First-principles data

[DFT-PBE] TiSi2O6 (space group C2), -1% biaxial strain in the (100) plane: computed band gap Eg = 4.33 eV
[GLLB-SC] high cristobalite (silicon dioxide): computed band gap Eg = 10.04 eV [expt.: SiO2 (amorphous, fused silica): band gap = 9.0 eV (298 K)]
[HSE06@PBE] ordered Mg₀.₂₅Hg₀.₂₅Zn₀.₅S (space group P3m1), (0001) biaxial strain, ε∥ = +2.4%, ε⊥ = 0: computed band gap Eg = 1.79 eV
[r2SCAN0] cubic STO (space group Pm-3m), uniaxially strained by +1.5% along [001], zero transverse strain: computed band gap Eg = 4.19 eV [expt.: unstrained SrTiO3 (cubic perovskite, Pm-3m): band gap = 3.3 eV (indirect, approximate)]
[DFT (LDA)] NaLaPb₂O₆ (space group Amm2): computed band gap Eg = 0.00 eV
[DFT-PBE] TiMo₃C₄ (space group P3m1): computed band gap Eg = 0.00 eV
[DFT-PBE] manganese selenate (space group Cmcm), collinear AFM, moments changing sign from one (001) plane to the next: computed band gap Eg = 0.84 eV
[HSE06@PBE] SnGe5N8 (space group R-3m): computed band gap Eg = 2.55 eV
[HSE06@PBE] SnBrI, ultrathin sheet, constrained to the PbBrI lattice: computed band gap Eg = 2.79 eV
[DFT-PBE] 1T-rhodium ditelluride, biaxial ε∥ = +1.2%, (0001) plane: computed band gap Eg = 0.00 eV [expt.: unstrained RhTe2 (pyrite type, Pa-3): band gap = 0 eV (a metal, no gap)]
[DFT-PBEsol] PtIrGeSi (space group Pm): computed band gap Eg = 0.00 eV
[SCAN] ordered Ta₀.₂₅Nb₀.₇₅N (space group C2), C2 configuration, 50% heteroatomic pairs: computed band gap Eg = 0.00 eV
[DFT-HSE06] Cu4In3GaO8 (space group P2/m), +3% uniaxial strain along [100], other dimensions held: computed band gap Eg = 1.64 eV
[DFT (LDA)] B2 AlRu (space group Pm-3m), uniaxial [111] strain of -3%: computed band gap Eg = 0.00 eV [expt.: unstrained AlRu (Pm-3m): band gap = 0 eV (metallic, no gap)]
[rSCAN] CaZnF₄ (space group P4/mmm): computed band gap Eg = 4.79 eV
[DFT-HSE06] InScSTe2, sheet, -2% biaxial strain in its plane: computed band gap Eg = 0.62 eV
[DFT-HSE06] Ga2Al3BN6 (space group P3m1): computed band gap Eg = 4.16 eV
[AM05] AuAlSb₄O₁₂ (space group P2/m), biaxial ε∥ = -1.6%, (010) plane: computed band gap Eg = 0.00 eV
[DFT-PBEsol] ordered Ge₂.₅Si₀.₅N₄ (space group R-3m): computed band gap Eg = 2.11 eV
[GW (G₀W₀@PBE)] zinc-blende indium(III) phosphide (space group F-43m), biaxial ε∥ = -1.5%, (001) plane: computed band gap Eg = 1.24 eV [expt.: unstrained InP (sphalerite, F-43m): band gap = 1.3 eV]
[DFT-PBE] NbMo₄ (space group R-3m): computed band gap Eg = 0.00 eV
[rev-vdW-DF2] 4H-silicon carbide (space group P6₃mc), initial space group P63mc: computed band gap Eg = 2.33 eV [expt.: band gap = 3.3 eV (4H, indirect)]
[PW91] In₂AlP₂As (space group P3m1): computed band gap Eg = 0.77 eV
[DFT (LDA)] BaSrZrHfO6 (space group F-43m): computed band gap Eg = 3.32 eV